SrBi2O6 (space group No. 193), at a temperature of 600 K / DFT-r2SCAN / lattice thermal conductivity within one 100 nm grain (a): 2.5 W/(m K) / lattice thermal conductivity within one 100 nm grain (b): 2.5 W/(m K) / lattice thermal conductivity within one 100 nm grain (c): 1.4 W/(m K)
thortveitite-type Ca2As2O7 / DFT-r2SCAN / mean electronic permittivity: 2.89
Sr4OBr6 (space group No. 186) / r²SCAN+rVV10 and r²SCAN / elastic constant (C11): 60.1 GPa / elastic constant (C12): 27.5 GPa / elastic constant (C13): 23.5 GPa / elastic constant (C33): 54.8 GPa / elastic constant (C44): 14.1 GPa
LiTaO3 (space group No. 2) / DFT-r2SCAN / vibrational free energy (50 K): 71 meV/atom / vibrational free energy (100 K): 70 meV/atom / vibrational free energy (200 K): 61 meV/atom / vibrational free energy (298 K): 46 meV/atom / vibrational free energy (600 K): -36 meV/atom / vibrational free energy (1000 K): -199 meV/atom
ZnSnAs2 (space group No. 160) / r²SCAN+rVV10 (remark: without LO-TO splitting) / highest zone-center phonon: 246 cm⁻¹
Ag2Cr2SnS6 (space group C2/m), at 600 K / DFT-r2SCAN / cubic forces at classical thermal displacements percent of harmonic: 24 / four phonon percent of heat carrying phonons scattering: 26 / tunnelling percent of conductivity: 8
Sr3LaNb3O12 (space group R3) / DFT-r2SCAN / elastic constant (C15): -7.0 GPa
TlGdSe2 (space group R-3m), at 300 K / r²SCAN+rVV10 / median free path (heat carriers): 7.9 nm / median speed (heat carriers): 1.5 km/s / median lifetime (heat carriers): 6.5 ps
Ba3CaIrO6 (space group No. 167) / DFT-r2SCAN / percent change of axes for 1 percent of volume (a): 0.36 / percent change of axes for 1 percent of volume (c): 0.29
AgGaTe2 (space group No. 115) / HSE06 + spin-orbit coupling / undoped Seebeck coefficient (300 K): -311 μV/K / undoped Seebeck coefficient (600 K): -216 μV/K / undoped Seebeck coefficient (900 K): -169 μV/K
CaZn2MnF8 (space group No. 82) / r²SCAN+U and HSE06 / electronic permittivity: 2.28 / ionic permittivity: 16.4 / refractive index: 1.51 / birefringence: 0.010 / reflectance below the gap: 0.041 / electronic polarisability: 10.3 Å³ per formula unit
K7Ta(SO4)6 (space group No. 148) / DFT-r2SCAN / electronic permittivity: 2.33 / ionic permittivity: 4.68 / refractive index: 1.53 / birefringence: 0.013 / reflectance below the gap: 0.044 / electronic polarisability: 45.6 Å³ per formula unit
LiLa2TaO6 (space group P21/c) / DFT-r2SCAN / mean phonon frequency (Li): 302 cm-1 / mean phonon frequency (La): 128 cm-1 / mean phonon frequency (Ta): 177 cm-1 / mean phonon frequency (O): 397 cm-1
Cu7Al (space group Fm-3m) / DFT-r2SCAN (remark: without LO-TO splitting) / highest zone-center phonon: 319 cm⁻¹
G-phase Ti6Ni7Al16 / DFT-r2SCAN (remark: without LO-TO splitting) / highest zone-center phonon: 428 cm⁻¹
NaLa2(CO3)3F (space group P-6m2) / DFT-r2SCAN / volume: 12.2 Å³ per atom
Ti2Sn(PO4)3 (space group R-3c) / r²SCAN+U (remark: has imaginary modes; may be too low, without LO-TO splitting) / highest phonon frequency: 1059 cm-1
MgZn2O3 (space group No. 164), negative charge carriers (e⁻) / HSE06 + spin-orbit coupling / Seebeck coefficient at 300 K (doping 1e+18 per cm³): -329 μV/K / Seebeck coefficient at 300 K (doping 1e+19 per cm³): -148 μV/K / Seebeck coefficient at 300 K (doping 1e+20 per cm³): -40 μV/K
Pr2TiO5 (space group No. 62), at a temperature of 600 K / DFT-r2SCAN / median speed (heat carriers along the best direction): 2.6 km/s / median lifetime (heat carriers along the best direction): 4.2 ps
Ag2BeSiSe4 (space group No. 82), negative charge carriers (e⁻) / r²SCAN + spin-orbit coupling / Seebeck coefficient at 900 K (doping 1e+18 per cm³): -424 μV/K / Seebeck coefficient at 900 K (doping 1e+19 per cm³): -235 μV/K / Seebeck coefficient at 900 K (doping 1e+20 per cm³): -106 μV/K
RbCu2TaTe4 (space group No. 40) / r²SCAN+rVV10 and r²SCAN / elastic constant (C44): 14.4 GPa / elastic constant (C55): 13.7 GPa / elastic constant (C66): 1.7 GPa
ordered GeSe0.875S0.125 (space group No. 2) / r²SCAN+rVV10 / isochoric specific heat at 298 K: 0.327 J/(g K)
La4MnOS6 (space group No. 186), at a temperature of 300 K / DFT-r2SCAN / median free path (heat carriers): 2.0 nm / median speed (heat carriers): 1.5 km/s / median lifetime (heat carriers): 1.4 ps
Ag2In2SiS6 (space group No. 9), negative charge carriers (e⁻) / HSE06 + spin-orbit coupling / highest power factor over relaxation time (300 K): 2.0 ×10¹⁰ W/(m K² s) / highest power factor over relaxation time (600 K): 5.5 ×10¹⁰ W/(m K² s) / highest power factor over relaxation time (900 K): 9.8 ×10¹⁰ W/(m K² s)
Cu2ZnGeTe2S2 (space group No. 5), p-type transport / r²SCAN + spin-orbit coupling (remark: The undoped crystal's own electrons and holes change the coefficient by 10 μV/K or more up to 10¹⁹ per cm³ at 600 K and up to 10²⁰ at 900 K, and the second set's often at heavier doping and lower temperature too. Those values, of which some even have their sign reversed, hang on the gap, and on giving electrons and holes the same relaxation time. r2SCAN usually makes a gap too narrow. HSE06 gives these bands a gap of 0.93 eV) / Seebeck coefficient at 900 K (doping 1e+18 per cm³): -102 μV/K / Seebeck coefficient at 900 K (doping 1e+19 per cm³): 22 μV/K / Seebeck coefficient at 900 K (doping 1e+20 per cm³): 300 μV/K / Seebeck coefficient at 900 K (doping 1e+21 per cm³): 161 μV/K
BaBi2F8 (space group C2/m), holes / r²SCAN + spin-orbit coupling / highest power factor over relaxation time (300 K): 10 ×10¹⁰ W/(m K² s) / highest power factor over relaxation time (600 K): 19 ×10¹⁰ W/(m K² s) / highest power factor over relaxation time (900 K): 24 ×10¹⁰ W/(m K² s)
CsTbS2 (space group No. 166) / r²SCAN+rVV10 / volume: 28.8 Å³ per atom
AsI3 (space group No. 148) / r²SCAN+rVV10 (remark: without LO-TO splitting) / highest zone-center phonon: 203 cm⁻¹; vs lab value: highest zone-centre phonon = 216 cm⁻¹ (solid-state vibrational spectra)
Ba2Sr(BO3)2 (space group No. 12), p-type transport / HSE06 + spin-orbit coupling / Seebeck coefficient at 900 K (doping 1e+18 per cm³): 825 μV/K / Seebeck coefficient at 900 K (doping 1e+19 per cm³): 627 μV/K / Seebeck coefficient at 900 K (doping 1e+20 per cm³): 429 μV/K / Seebeck coefficient at 900 K (doping 1e+21 per cm³): 234 μV/K
La2Pd2O5 (space group No. 84) / DFT-HSE06 / electronic permittivity: 5.54 / refractive index: 2.35 / birefringence: 0.260 / reflectance below the gap: 0.163 / electronic polarisability: 18.2 Å³ per formula unit
Sr2BiGaS5 (space group No. 36), at a temperature of 600 K / r²SCAN+rVV10 / lattice thermal conductivity (a): 1.5 W/(m K) / lattice thermal conductivity (b): 0.65 W/(m K) / lattice thermal conductivity (c): 0.66 W/(m K)
TaMoO5 (space group No. 15) / r²SCAN+U / volume: 12.1 Å³ per atom